Relaxed structures from a DFT study of interstitial Co in As2Se3 (C2/m)

They can include metastable forms and reference structures, such as a clean host or a free molecule. Learned potentials proposed many of the starting structures, and made any amorphous part.

A periodic cell (As20CoSe30, charge +1, net moment 4 μB), relaxed in DD-RSH-CAM:
51
Lattice="-0.8078 0 9.4708 6.8407 -9.333 0.0162 6.8407 9.333 0.0162" pbc="T T T"
Se 5.059 -5.596 0.29
Se 5.06 -1.868 0.29
Se 11.836 0.027 0.317
Se 4.995 1.842 0.302
Se 4.979 5.6 0.349
As 9.453 -3.731 1.104
As 2.788 -1.909 1.259
As 9.516 0.083 1.331
As 2.673 1.787 1.315
As 9.628 3.78 1.275
Se 7.094 -7.405 2.757
Se 7.088 -3.733 2.791
Se 7.093 -0.063 2.756
Se 7.15 3.865 2.754
Se 7.151 7.332 2.754
Co 5.116 5.598 3.022
Se 3.607 -3.734 3.171
Se 10.312 -1.77 3.219
Se 3.351 0.015 3.236
Se 3.47 3.634 3.206
Se 10.19 1.849 3.255
As 8.087 -5.527 4.118
As 8.088 -1.938 4.117
As 1.11 0.059 4.055
As 7.948 1.807 4.072
As 8.258 5.6 4.146
As 4.889 -5.591 5.402
As 4.889 -1.875 5.403
As 11.691 0.044 5.447
As 4.851 1.823 5.433
As 4.926 5.6 5.641
Se 9.486 -3.732 6.246
Se 2.645 -1.873 6.272
Se 2.61 1.856 6.334
Se 9.487 3.74 6.288
Se 9.451 0.01 6.351
Se 5.825 -3.733 6.74
Se 5.795 -7.438 6.784
Se 5.794 -0.028 6.787
Se 5.82 3.626 6.818
Se 5.819 7.576 6.817
As 3.373 -3.733 8.068
As 3.333 3.605 8.146
As 10.174 -1.739 8.158
As 3.39 -0.031 8.178
As 10.231 1.898 8.195
Se 7.86 -5.628 9.134
Se 7.86 -1.842 9.132
Se 1.057 -0.052 9.181
Se 7.899 1.917 9.196
Se 7.934 5.598 9.155

A periodic cell (As20CoSe30, net moment 1 μB), relaxed in DD-RSH-CAM:
51
Lattice="-0.8078 0 9.4708 6.8407 -9.333 0.0162 6.8407 9.333 0.0162" pbc="T T T"
Se 4.925 -5.556 0.322
Se 4.93 -1.876 0.347
Se 11.804 0.05 0.297
Se 4.946 1.847 0.323
Se 5.013 5.63 0.253
As 9.517 -3.681 1.149
As 9.483 0.013 1.216
As 2.624 1.881 1.236
As 2.708 -1.852 1.349
As 9.476 3.737 1.363
Se 7.066 -7.446 2.739
Se 7.07 -3.703 2.715
Se 7.067 -0.028 2.758
Se 7.076 3.739 2.817
Se 7.051 7.471 2.872
Se 10.239 -1.86 3.047
Se 3.425 3.71 3.049
Se 3.442 -3.729 3.147
Se 3.42 0.036 3.138
Se 10.263 1.863 3.158
As 8.068 -5.571 4.021
As 8.062 -1.881 4.062
As 1.234 0.049 4.102
As 8.066 1.842 4.094
As 8.1 5.601 4.179
Co 5.247 7.163 4.616
As 4.768 4.867 5.16
As 4.849 -5.493 5.439
As 4.812 -1.861 5.437
As 4.98 1.752 5.549
As 11.822 0.232 5.599
Se 9.583 -3.806 6.249
Se 2.553 -1.836 6.242
Se 9.52 0.058 6.279
Se 2.687 1.849 6.269
Se 9.423 3.777 6.263
Se 5.764 -3.669 6.806
Se 5.823 -7.204 6.905
Se 5.819 -0.139 6.892
Se 5.909 3.564 6.916
Se 5.921 7.809 6.931
As 10.35 -1.817 8.061
As 3.353 3.727 8.141
As 3.226 -3.736 8.186
As 3.285 0.023 8.193
As 10.131 1.924 8.202
Se 7.873 -5.595 9.049
Se 7.896 -1.851 9.073
Se 7.819 1.899 9.141
Se 0.995 0.022 9.154
Se 7.807 5.604 9.194

A periodic cell (As20CoSe30, net moment 3 μB), relaxed in DD-RSH-CAM:
51
Lattice="-0.8078 0 9.4708 6.8407 -9.333 0.0162 6.8407 9.333 0.0162" pbc="T T T"
Se 11.775 0.061 0.249
Se 4.919 -5.547 0.292
Se 4.889 -1.871 0.34
Se 4.962 5.64 0.308
Se 4.924 1.835 0.368
As 9.454 -3.716 1.128
As 9.45 0.022 1.194
As 2.59 1.853 1.21
As 2.657 -1.788 1.286
As 9.483 3.769 1.396
Se 7.003 -7.432 2.739
Se 7.008 -3.657 2.751
Se 7.081 -0.05 2.801
Se 7.131 3.747 2.862
Se 3.33 3.793 2.911
Se 7.037 7.506 2.937
Se 3.475 -3.697 3.139
Se 10.245 -1.864 3.089
Se 3.37 0.086 3.106
Se 10.286 1.866 3.139
As 8.006 -5.55 3.997
As 8.061 -1.887 4.11
As 1.206 0.104 4.129
As 8.113 1.834 4.12
As 8.208 5.565 4.246
Co 5.246 6.863 4.634
As 4.863 4.462 5.122
As 4.817 -5.477 5.407
As 4.887 -1.826 5.497
As 11.773 0.294 5.54
As 5.111 1.915 5.64
Se 9.73 -3.845 6.158
Se 2.588 -1.801 6.214
Se 9.38 3.786 6.218
Se 9.486 0.043 6.26
Se 2.783 1.887 6.272
Se 5.752 -3.705 6.809
Se 5.894 7.839 6.815
Se 5.754 -7.203 6.889
Se 5.853 -0.214 7.025
Se 6.044 3.585 7.131
As 10.273 -1.827 8.041
As 3.349 0.047 8.139
As 3.212 -3.713 8.187
As 10.099 1.917 8.217
As 3.408 3.763 8.166
Se 7.887 -5.558 8.995
Se 7.875 -1.809 8.989
Se 0.986 0.011 9.087
Se 7.78 1.886 9.205
Se 7.795 5.61 9.195

A periodic cell (As20CoSe30, charge -1, net moment 2 μB), relaxed in DD-RSH-CAM with forces of up to 0.10 eV/Å left:
51
Lattice="-0.8078 0 9.4708 6.8407 -9.333 0.0162 6.8407 9.333 0.0162" pbc="T T T"
Se 5.016 -1.741 0.231
Se 5.066 -5.588 0.362
Se 4.865 1.904 0.394
Se 4.885 5.567 0.403
Se 11.838 -0.017 0.479
As 2.736 -1.992 1.216
As 9.48 0.003 1.247
As 9.573 3.768 1.18
As 9.339 -3.594 1.398
As 2.611 1.83 1.389
Se 6.871 -3.346 2.525
Se 6.963 0.179 2.613
Se 7.037 3.828 2.655
Se 7.105 7.344 2.703
Se 7.075 -7.619 2.984
Se 10.165 1.935 3.038
Se 3.492 -3.761 3.133
Se 10.115 -1.775 3.203
Se 3.433 -0.02 3.151
Se 3.354 3.768 3.194
As 7.826 -1.687 3.967
As 7.953 1.964 3.954
As 1.263 -0.22 4.116
As 8.096 5.55 4.055
As 8.239 -6.013 4.428
Co 6.169 -4.625 4.504
As 4.846 -6.513 5.323
As 4.77 1.962 5.338
As 4.953 -1.704 5.444
As 4.909 5.642 5.527
As 11.883 0.323 5.613
Se 2.44 1.875 6.142
Se 2.676 -1.903 6.272
Se 9.641 3.619 6.315
Se 9.46 -3.634 6.354
Se 9.633 0.032 6.364
Se 5.962 -3.428 6.725
Se 5.714 0.231 6.766
Se 5.72 3.682 6.766
Se 5.892 7.251 6.966
Se 6.059 -7.536 7.233
As 3.525 -3.81 7.89
As 10.27 -1.875 8.127
As 3.266 -0.015 8.285
As 10.316 1.819 8.34
As 3.189 3.863 8.33
Se 7.977 5.611 8.995
Se 7.868 -1.806 9.099
Se 7.936 1.899 9.077
Se 0.964 -0.039 9.235
Se 7.746 -5.533 9.266

A periodic cell (As20CoSe30, charge -1, net moment 2 μB), relaxed in DD-RSH-CAM:
51
Lattice="-0.8078 0 9.4708 6.8407 -9.333 0.0162 6.8407 9.333 0.0162" pbc="T T T"
Se 5.022 -1.802 0.22
Se 5.043 -5.603 0.398
Se 4.903 1.912 0.425
Se 11.834 -0.029 0.461
Se 4.893 5.564 0.482
As 2.76 -1.873 1.156
As 9.486 -0.025 1.217
As 9.572 3.75 1.222
As 2.603 1.868 1.337
As 9.421 -3.653 1.433
Se 6.861 -3.222 2.53
Se 6.921 -7.713 2.664
Se 6.985 0.181 2.662
Se 7.04 3.837 2.801
Se 7.11 7.245 2.773
Se 10.17 1.93 3.035
Se 3.356 -0.009 3.14
Se 3.556 -3.726 3.157
Se 10.177 -1.8 3.198
Se 3.129 3.759 3.231
As 7.905 -1.658 4.003
As 1.133 -0.162 3.992
As 7.966 1.948 4.014
As 7.897 -6.162 4.231
As 8.185 5.527 4.177
Co 5.825 -4.55 4.333
As 4.699 -6.622 5.273
As 5.027 -1.621 5.441
As 4.808 1.972 5.505
As 4.95 5.621 5.545
As 11.931 0.204 5.68
Se 2.746 -1.835 6.265
Se 9.568 3.602 6.31
Se 9.508 -3.664 6.36
Se 9.651 -0.02 6.382
Se 2.555 1.883 6.366
Se 6.02 -3.442 6.583
Se 5.824 0.212 6.875
Se 5.795 3.729 6.874
Se 5.95 7.274 6.959
Se 6.041 -7.513 7.219
As 3.474 -3.692 7.932
As 10.241 -1.886 8.127
As 3.345 0.094 8.207
As 10.344 1.85 8.348
As 3.253 3.826 8.31
Se 8.024 5.618 8.929
Se 7.897 -1.809 9.057
Se 1.026 -0.024 9.138
Se 7.955 1.913 9.11
Se 7.798 -5.548 9.224

A periodic cell (As20CoSe30, charge +1, atomic moments summing to 1.9 μB), relaxed in r2SCAN+rVV10:
51
Lattice="-0.8078 0 9.4708 6.8407 -9.333 0.0162 6.8407 9.333 0.0162" pbc="T T T"
Se 5.046 -5.589 0.331
Se 5.047 -1.875 0.331
Se 11.877 0.03 0.345
Se 5.035 1.839 0.328
Se 5.009 5.601 0.445
As 9.456 -3.731 1.122
As 2.733 -1.898 1.262
As 9.546 0.056 1.34
As 2.703 1.813 1.323
As 9.573 3.767 1.278
Se 7.064 -7.418 2.729
Se 7.065 -0.047 2.73
Se 7.05 3.857 2.729
Se 7.051 7.346 2.729
Se 7.057 -3.733 2.792
Co 5.067 5.596 3.105
Se 3.535 -3.733 3.175
Se 10.335 -1.799 3.219
Se 3.345 0.005 3.224
Se 10.186 1.86 3.242
Se 3.494 3.662 3.204
As 1.092 0.018 4.046
As 8.081 -5.555 4.121
As 8.081 -1.912 4.121
As 7.932 1.849 4.063
As 8.179 5.6 4.13
As 4.906 -5.598 5.432
As 4.905 -1.867 5.434
As 11.708 0.005 5.424
As 4.867 1.862 5.408
As 4.915 5.6 5.451
Se 9.494 -3.733 6.255
Se 2.653 -1.866 6.276
Se 2.638 1.88 6.347
Se 9.495 3.734 6.291
Se 9.478 -0.014 6.364
Se 5.84 -7.469 6.803
Se 5.855 -3.733 6.795
Se 5.841 0.002 6.804
Se 5.887 3.701 6.754
Se 5.887 7.498 6.754
As 3.362 -3.733 8.112
As 10.223 -1.786 8.173
As 3.399 -0.02 8.196
As 10.239 1.886 8.213
As 3.381 3.652 8.159
Se 7.884 -5.612 9.096
Se 7.884 -1.856 9.094
Se 7.881 5.598 9.142
Se 1.042 -0.021 9.158
Se 7.883 1.886 9.175
